Computed values

ordered Si$_{1.5}$Ge$_{0.5}$C in I$\bar{4}$m2, No. 119; DFT-PBEsol (remark: doubtful: it includes the strain energy of another functional's geometry); formation energy 0.2 eV/atom
lautite (CuAsS), (001)-plane biaxial strain: +2.25%; MACE-MPA-0 (machine-learned potential); volume 20 Å³/atom; vs experiment: unstrained CuAsS (Pnma): volume = 19.35 Å³/atom (298 K, diffraction)
CdHgZnS3 in P3m1, +6.75% shear strain between [1-100] and [11-20]; DFT-PBEsol; energy relative to the unstrained cell 7.413 meV/atom; shear stress 1.527 GPa
K$_{2}$LiLuCl$_{6}$ in R$\bar{3}$m, No. 166; MACE-MPA-0 (machine-learned potential); lowest optical phonon at the zone centre (negative if imaginary) -51.19 cm⁻¹
ordered PbS$_{0.25}$Se$_{0.375}$Te$_{0.375}$ in Pmm2, No. 25, uniaxial [001] strain of -1%; DFT-PBE; volume 32 Å³/atom
Ge$_{2}$SbSe$_{2}$I$_{3}$ in Cmcm, No. 63; r2SCAN+rVV10; hole mass (harmonic mean over directions) 1.362 m_e
SnGeSe2 in Pmc21, +1% biaxial strain in the (001) plane; HSE06@PBE; calculated band gap 1.2 eV
ordered Sc$_{0.5}$Al$_{0.5}$N in R$\bar{3}$m, No. 166, biaxially strained by +2% in the (11$\bar{2}$0) plane, cell otherwise fixed; TPSS; hole mass (harmonic mean over directions) 0.461 m_e
ZrSi$_{2}$C$_{2}$Sn in Imm2, No. 44, with the lattice vectors of GeSi$_{2}$C$_{2}$Sn; DFT-PBEsol; mean distance to the nearest neighbour 2.012 Å; mean distance from the Zr site to its 2 nearest neighbours 2.558 Å
Ti3VSi2Ge2 in Pmmm, at 8 GPa; DFT (r2SCAN); density of states within about 0.2 eV of the Fermi level 0.558 states/eV per atom
SiSn in Pmma, -2.4% biaxial strain in the (001) plane; PET-MAD-S 1.6 (machine-learned potential) (remark: without LO-TO splitting); highest zone-center phonon frequency 454 cm-1
ordered In$_{0.5}$Al$_{0.5}$As$_{0.5}$Sb$_{0.5}$ in Pm, No. 6; B3PW91 (remark: doubtful: the run may have ended in a false, metastable or unconverged electronic or spin state); calculated smallest direct gap 0.202 eV
Ca3AsSb in Pm-3m; DFT-PBEsol; volume 32 Å³/atom
ordered InSe$_{0.5}$S$_{0.5}$, freestanding sheet; PBE+D3; lowest optical phonon at the zone centre (negative if imaginary) 41.30 cm⁻¹
ordered Hg$_{0.25}$Zn$_{0.75}$S in P$\bar{4}$m2, No. 115, biaxially strained by +2.4% in the (001) plane, cell otherwise fixed; DFT-PBEsol; calculated smallest direct gap 0.989 eV
RhAuPb$_{4}$ in I422, No. 97; SCAN; density of states within about 0.2 eV of the Fermi level 0.495 states/eV per atom
ordered K$_{0.5}$Rb$_{0.5}$SnI$_{3}$ in P4/mmm, No. 123; hybrid DFT (HSE06); calculated smallest direct gap 0.960 eV
Sr2TiSnO6 in P4/mmm, at 2 GPa; WC; volume 13 Å³/atom
lonsdaleite Ge, biaxially strained by +3.6% in the (0001) plane, cell otherwise fixed; SevenNet-l3i5 (machine-learned potential); lowest optical phonon at the zone centre (negative if imaginary) 68.22 cm⁻¹
LiAlTe2 in I-42d; DFT-PBE (remark: without LO-TO splitting); highest zone-center phonon frequency 329 cm-1
hexagonal GeO$_{2}$; DFT (r2SCAN); formation energy -1.8 eV/atom; vs experiment: formation enthalpy = -131.7 kcal/mol, or -1.904 eV/atom (quartz type)
TiSe$_{2}$O$_{6}$ in P2$_{1}$/c, No. 14, (100)-plane biaxial strain: +3%; DFT-PBE; lattice constant a 4.968 Å; lattice constant b 8.730 Å; lattice constant c 7.341 Å; density 3.528 g/cm³; mean distance to the nearest neighbour 1.749 Å; shortest distance from Ti to its first shell of neighbours 1.969 Å; vs experiment: TiSe2O6 (P21/c): a = 4.741, b = 8.255, c = 6.755 Å (crystal structure determination, on the paper's own axes)
TaNb$_{2}$P$_{3}$ in Cm, No. 8; LAK; calculated band gap 0.0 eV
BeZn$_{3}$O$_{4}$ in I$\bar{4}$2m, No. 121; HSE06@PBE; calculated band gap 3.4 eV